{"formula": "AgTl2CrF6", "sg": "Fm-3m, cubic", "xc": "DFT (r2SCAN)", "maximum local spin moment [μ_B]": 2.880}
{"formula": "Hf4AuCu", "sg": "C2/m, monoclinic", "case": "ε_biax = -3% in the (001) plane", "xc": "DFT-PBE", "average volume per atom [Å3/atom]": 19.1}
{"formula": "TiSi4C5", "sg": "R3m", "case": "at 2 GPa", "xc": "GFN1-xTB (tight binding)", "hole conductivity effective mass (directional harmonic mean) [mₑ]": 1.180}
{"formula": "K2Na2OI2", "sg": "I4/mmm", "xc": "SevenNet-l3i5 (machine-learned potential)", "average volume per atom [Å3/atom]": 32.4}
{"formula": "In2AlP3", "sg": "I-4m2, tetragonal", "xc": "HSE06@PBE", "theoretical minimum direct band gap [eV]": 1.863}
{"formula": "W3ReO12", "sg": "P4/mmm", "xc": "DFT-PBE", "average volume per atom [Å3/atom]": 14.0}
{"formula": "monoclinic InSe", "sg": "C2/m, monoclinic", "xc": "PBEsol+D3", "theoretical band gap [eV]": 0.27, "lab value": "InSe (ε and β): band gap 1.25 eV (298 K, direct, approximate)"}
{"formula": "HfWO4", "sg": "Cmmm, orthorhombic", "xc": "BLYP", "DOS within ~0.2 eV of E_F [states/eV per atom]": 0.829}
{"formula": "stishovite (SiO2)", "sg": "P42/mnm, tetragonal", "case": "strained +2.4% in shear between [001] and [100]", "xc": "DFT-PBE", "remark": "without LO-TO splitting", "highest-frequency Γ mode without LO–TO splitting [cm⁻¹]": 906, "lab value": "unstrained SiO2 (rutile (stishovite), P42/mnm): highest zone-centre phonon 967 cm⁻¹ (Raman scattering)"}
{"formula": "Se", "sg": "Pbam, orthorhombic", "xc": "rev-vdW-DF2", "remark": "doubtful", "DOS within ~0.2 eV of E_F [states/eV per atom]": 0.556, "⟨v_F⟩ [10⁵ m/s]": 9.413, "energy difference ΔE with respect to the C2/m phase [meV atom⁻¹]": 2.07}
{"formula": "In3TeSeS", "sg": "Cm, monoclinic", "case": "external pressure of 4.5 GPa", "xc": "PBE+D3(BJ)", "average volume per atom [Å3/atom]": 27.0}
{"formula": "MoVS3Te", "case": "2D form, in-plane ε_xx = ε_yy = +2.4%", "xc": "DFT-PBEsol", "net spin moment [μ_B/atom]": 0.00}
{"formula": "Co3Au3PdZn", "sg": "P4mm", "case": "on the lattice of Co3Pt3PdZn", "xc": "AM05", "DOS within ~0.2 eV of E_F [states/eV per atom]": 1.022, "spin polarization around the Fermi energy [%]": -71.42, "maximum local spin moment [μ_B]": 1.726}
{"formula": "Ta2SeS", "sg": "P-6m2", "xc": "PET-MAD-S 1.6 (machine-learned potential)", "formation energy [eV atom⁻¹]": -0.55}
{"formula": "GaAs", "case": "-1% strain applied along the [111] axis", "xc": "GW (G0W0@PBE)", "theoretical minimum direct band gap [eV]": 0.970, "lab value": "unstrained GaAs (zincblende, F-43m): band gap 1.43 eV"}
{"formula": "W2S3Se", "case": "2D form", "xc": "DFT (LDA)", "remark": "doubtful", "CBM depth below vacuum [eV]": 3.71}
{"formula": "Mg2CdZn3Se6", "sg": "P3m1, trigonal", "xc": "DFT-PBEsol", "hole conductivity effective mass (directional harmonic mean) [mₑ]": 0.381}
{"formula": "WMo2", "sg": "P-3m1, trigonal", "case": "uniaxially strained by +3% along [0001], zero transverse strain", "xc": "EAM (force field)", "remark": "without LO-TO splitting", "highest-frequency Γ mode without LO–TO splitting [cm⁻¹]": 246}
{"formula": "Sr3Hg3As2P", "sg": "P-6, hexagonal", "xc": "PET-OMat-S (machine-learned potential)", "average volume per atom [Å3/atom]": 26.6}
{"formula": "MnFeNi2", "sg": "Pmmm, orthorhombic", "xc": "DFT-PBEsol", "DOS within ~0.4 eV of E_F [states/eV per atom]": 0.919, "maximum local spin moment [μ_B]": 2.793}
{"formula": "ZrCo6Ge3Si3", "sg": "P-6m2, hexagonal", "xc": "DFT (r2SCAN)", "remark": "doubtful: the average over energy may be far from the value at the Fermi level itself, and can even change the other way", "DOS within ~0.4 eV of E_F [states/eV per atom]": 0.559}
{"formula": "ZrSnS2Se2", "sg": "Cm", "case": "-1.2% biaxial strain in the (100) plane", "xc": "r2SCAN+D3(BJ)", "elastic strain energy [meV atom⁻¹]": 3.120, "avg. in-plane stress (+ = tension) [GPa]": -1.660}
{"formula": "double perovskite Ba2FeMoO6", "xc": "DFT (r2SCAN)", "average volume per atom [Å3/atom]": 13.1, "lab value": "volume 13.13 Å³/atom (diffraction)"}
{"formula": "Al2PAs", "sg": "R3m, rhombohedral", "xc": "GFN1-xTB (tight binding)", "elastic constant C44 [GPa]": 27.88, "ν_H": 0.293, "empirical Vickers hardness estimate [GPa]": 4.938, "longitudinal wave velocity of the polycrystalline aggregate [km/s]": 6.021, "polycrystalline shear wave velocity [km/s]": 3.255, "Debye temperature Θ_D from the average sound velocity [K]": 388.9}